- CuSn2Sb in R-3m: DFT-r2SCAN volume 24 Å³/atom
- Ag2CdVTe4 in I-42m, -1% uniaxial strain along [001]: DFT-r2SCAN volume 32 Å³/atom
- Cs2Ga2As2O in C2/m: DFT (LDA) volume 25 Å³/atom
- Ga4SiGeS2 in I-4: DFT-HSE06 volume 22 Å³/atom
- barium metaniobate (BaNb2O6) in C2/m, -0.8% uniaxial strain along [001]: DFT-PBEsol volume 15 Å³/atom; vs experiment: unstrained BaNb2O6 (P21/c): volume = 13.86 Å³/atom (diffraction)
- Cd5S3Te2 in I-4m2, -1.5% uniaxial strain along [001]: Stillinger-Weber (force field) volume 28 Å³/atom
- ordered Sr2Sb0.5As0.5 in Cmcm: PET-OMAD-S (machine-learned potential) volume 34 Å³/atom
- CaAgSeCl in R-3m, +3% biaxial strain in the (0001) plane: rVV10 volume 25 Å³/atom
- L12 Pt3Ag in Pm-3m, +0.8% biaxial strain in the (001) plane: DFT-PBEsol volume 15 Å³/atom; vs experiment: unstrained Pt3Ag (Pm-3m): volume = 14.83 Å³/atom (diffraction)
- TiRu2RhAl2 in Cmmm, +1.2% uniaxial strain along [010]: r²SCAN+SOC volume 14 Å³/atom
- Y2SiS in P4/mmm: DFT (LDA) volume 22 Å³/atom
- Ag2InGaSeTe3 in P1, at 4 GPa: DFT (LDA) volume 28 Å³/atom